We ran PET-OMAD-S (machine-learned potential) on hcp Cu in P6$_3$/mmc, hexagonal (biaxially strained by -1% in the (0001) plane) and found that its volume is 11.2 Å³/atom. Measurements on unstrained Cu (Fm-3m) find a volume of 11.58 Å³/atom (diffraction). When trigonal ordered Cd$_{0.5}$Hg$_{0.5}$Te in P3m1, trigonal is calculated with Stillinger-Weber (force field), the shear modulus (Hill average) is 17.09 GPa, the Young's modulus (Hill average) is 45.22 GPa, the elastic constant C11 is 66.65 GPa, the elastic constant C12 is 31.96 GPa, the elastic constant C13 is 28.84 GPa and the elastic constant C33 is 69.63 GPa. When rhombohedral Al$_2$Se$_3$ in R3, rhombohedral (biaxially strained by +1.5% in the (0001) plane) is calculated with DFT (PBEsol), the mean electron effective mass is 0.17 m_e. When monoclinic VCrSi$_4$ in P2, monoclinic is calculated with DFT (PBE), the lattice constant a is 4.490 Å, the lattice constant b is 12.67 Å, the lattice constant c is 4.500 Å and the β of the conventional cell is 119.8 °. When orthorhombic NbTi$_3$Si$_2$Ge$_2$ in Pmmm, orthorhombic (at a pressure of 5 GPa) is calculated with DFT (PBE), the volume is 15.2 Å³/atom. We ran r2SCAN meta-GGA on cubic ordered Al$_{0.75}$In$_{0.25}$As in P$\bar{4}$3m, cubic (remark: without LO-TO splitting) and found that its highest zone-center phonon frequency is 368 cm-1. We ran PET-OMAD-S (machine-learned potential) on hexagonal GaN in P$\bar{6}$m2, hexagonal and found that its energy relative to the wurtzite structure is 876.7 meV/atom. When Pd3Ag3Sn2 in Pmm2 (+4.5% shear strain between [010] and [100]) is calculated with DFT (PBE), the mean distance to the nearest neighbour is 2.830 Å, the shortest distance from Ag to its first shell of neighbours is 2.837 Å and the longest distance from Ag to its first shell of neighbours is 3.051 Å. When tetragonal EuSrS$_2$ in P4/mmm, tetragonal is calculated with DFT (PBE), the calculated band gap is 0.00 eV. We ran DFT (PBE) on ZrGe3O8 in C222 (+1% biaxial strain in the (001) plane, other dimensions held) and found that its mean distance to the nearest neighbour is 1.944 Å, its shortest distance from Ge to its first shell of neighbours is 1.911 Å and its longest distance from Ge to its first shell of neighbours is 2.017 Å. We ran DFT (PBEsol) on Mg2ScPO2 in I4/mmm (at 4 GPa) and found that its volume is 13.0 Å³/atom. When TiFe2Pd in P4mm is calculated with EAM (force field) (remark: doubtful: it relaxed to a cell whose proportions differ from the given one's by over 8%), the bulk modulus is 144 GPa. We ran DFT (PBEsol) on trigonal CdAs$_2$O$_6$ in P$\bar{3}$1m, trigonal (biaxially strained by +0.75% in the (0001) plane) and found that its strain normal to the (0001) plane is -0.652 %. When orthorhombic In$_2$CO in Imma, orthorhombic is calculated with DFT (PBE), the formation energy is 0.08 eV/atom. When tetragonal Ca$_2$TlTaO$_6$ in P4/mmm, tetragonal is calculated with vdW-DF-cx, the calculated band gap is 0.00 eV. When an ultrathin sheet of ordered MoSe$_{0.5}$S$_{1.5}$ (+0.8% uniaxial strain along the shortest lattice vector) is calculated with GFN1-xTB (tight binding), the hole mass (harmonic mean over directions) is 1.320 m_e, the energy relative to the unstrained cell is 0.482 meV/atom and the uniaxial stress, positive in tension is 0.607 N/m.